Q: What does TASK give for GaAl₇Sb₈ (space group P3m1)?
A: The calculated smallest direct gap is 1.352 eV.

Q: What does PET-OMat-S+D3(BJ) (machine-learned potential) give for Zn₂SnGeN₄ (space group I-4) (+0.5% uniaxial strain along [001])?
A: The volume is 12.5 Å³ per atom.

Q: What does vdW-DF3-opt1 give for TaF4 (space group I4/mmm) (-2% biaxial strain in the (001) plane)?
A: The volume is 12.2 Å³ per atom.

Task: estimate the HSE06+D3 result for C₃IN (space group P2₁/m).
Answer: shortest distance from C to its first shell of neighbours 1.160 Å and longest distance from C to its first shell of neighbours 1.356 Å

Task: estimate the MACE-MPA-0 (machine-learned potential) result for Zn₂SSe (space group I-42d) (-0.5% biaxial strain in the (110) plane).
Answer: energy relative to the unstrained cell 0.414 meV/atom and mean in-plane stress, positive in tension -0.607 GPa

Task: estimate the vdW-DF-C09 result for Mg₃HgSe₄ (space group P-43m) (remark: doubtful: it includes the strain energy of another functional's geometry).
Answer: energy of mixing from MgSe and HgSe in the F-43m structure 3.343 meV/atom

Q: What does r²SCAN give for SrClBr (space group R-3m) (+1% biaxial strain in the (11-20) plane)?
A: The lowest optical phonon at the zone centre (negative if imaginary) is 59.71 cm⁻¹, the mean electronic relative permittivity is 2.917 and the long-wavelength refractive index (mean over directions) is 1.708.

Task: estimate the HSE result for BaSrFe2O6 (space group Fm-3m).
Answer: formation energy -2.00 eV per atom

Q: What does r²SCAN give for SrCa₅S₆ (space group C2/m)?
A: The hole mass (harmonic mean over directions) is 0.531 m_e.

Task: estimate the HSE result for MnCo₂Pb (space group Fm-3m).
Answer: net magnetic moment 2.03 μB per atom

Task: estimate the GGA-PBEsol result for NaLiGa₂S₄ (space group I-4) (remark: without LO-TO splitting).
Answer: highest zone-center phonon frequency 362 cm⁻¹

Task: estimate the HSE result for TaAsO (space group P2₁/c).
Answer: volume 15.3 Å³ per atom

Task: estimate the HSE result for In₃AlN₂As₂ (space group R3m).
Answer: calculated band gap 0.00 eV

Task: estimate the MACE-MPA-0 (machine-learned potential) result for SiCN₂ (space group Pmn2₁) (+3% biaxial strain in the (001) plane, other dimensions held).
Answer: energy relative to the unstrained cell 26.75 meV/atom and mean in-plane stress, positive in tension 14.43 GPa

Measurements on unstrained ZnO (P63mc) find a volume of 11.90 Å³/atom (298 K, diffraction).
Task: estimate the HSE result for rock-salt zinc(II) oxide (space group Fm-3m) (-0.5% uniaxial strain along [001]).
Answer: volume 9.8 Å³ per atom

Task: estimate the GGA-PBEsol result for Pb₃Sn₃SeS₅ (space group Cm) (-0.75% biaxial strain in the (100) plane).
Answer: calculated smallest direct gap 0.520 eV